DFT results

ScAgF4 (space group P4/mmm, no. 123)
functional: DD-PBE0
calculated smallest direct gap: 6.733 eV

tetragonal silicon disulfide, (100) in-plane biaxial strain of +0.8%
functional: PBEsol
calculated smallest direct gap: 3.070 eV

Cu3TaS3Te (space group R3m)
functional: BEEF-vdW
calculated smallest direct gap: 2.127 eV

potassium tetrafluorogallate (KGaF4) (space group P4/mmm, no. 123)
functional: HSE06
calculated smallest direct gap: 8.190 eV

In3Al2P4Sb (space group R3m, no. 160)
functional: HSE06
calculated smallest direct gap: 0.287 eV

Sc3In3GaN7 (space group R3m, no. 160)
functional: GW (G₀W₀@r2SCAN)
calculated smallest direct gap: 2.319 eV

AlSiP (space group P3m1), -1.5% biaxial strain in the (0001) plane
functional: r2SCAN
calculated smallest direct gap: 2.432 eV

Rb2NbSeCl5 (space group I4mm, no. 107)
functional: HSE06
calculated smallest direct gap: 2.612 eV

3R-ScCuO2, uniaxial strain ∥ [1-100]: -1.6%
functional: HSE06
calculated smallest direct gap: 3.630 eV
expt.: unstrained ScCuO2 (3-layer polytype, R-3m): optical gap = 3.88 eV (powder, UV-vis absorption spectra)

GeSi5C6 (space group P-4m2), on the lattice of SnSi5C6
functional: HSE06
calculated smallest direct gap: 2.293 eV

ordered Si0.5Ge0.1Sn0.4 (space group I-4m2, no. 119), external pressure of 2 GPa
functional: PBEsol0+SOC
calculated smallest direct gap: 1.254 eV

InAl2N3 (space group P-3m1, no. 164)
functional: HSE06
calculated smallest direct gap: 4.237 eV